CuO4Sr2Zn (P4/mmm) was studied in optB88-vdW, where its calculated band-gap energy equals 0.00 eV.
ZnGa2O4 (Cmcm) was studied in HISS, where its calculated band-gap energy equals 5.07 eV.
InGaN2 (R3m) (+2% biaxial strain in the (0001) plane) was studied in r²SCAN0, where its calculated band-gap energy equals 2.08 eV. Measurements on In0.5Ga0.5N (alloy, wurtzite, P63mc) find a band gap of 1.75 eV (film, 295 K, optical absorption).
Within LDA, SSeV (P3m1) is found to have a calculated band-gap energy of 0.00 eV.
Within HSE06, ZrTaN (P4/nmm) is found to have a calculated band-gap energy of 0.00 eV.
Within RS-DDH, Al3BN4 (P-43m) (at a pressure of 3 GPa) is found to have a calculated band-gap energy of 5.17 eV.
AgInLiZn (F-43m) was studied in PBEsol+SOC, where its calculated band-gap energy equals 0.00 eV.
HgPb2Sn3Te6 (Cm) was studied in HSE06, where its calculated band-gap energy equals 0.00 eV.
AlBiF6 (R-3) was studied in r²SCAN+D4, where its calculated band-gap energy equals 6.22 eV.
Within PBE0-1/3, F4Si (I-43m) is found to have a calculated band-gap energy of 12.06 eV.
Within LDA, AlO6Pb2Ta (P4/mmm) is found to have a calculated band-gap energy of 1.44 eV.
Within r2SCAN, HfS2 (Fd-3m) (remark: doubtful: two programs disagree under PBEsol) is found to have a calculated band-gap energy of 0.95 eV. In the lab, HfS2 (P-3m1) shows a band gap of 1.9 eV.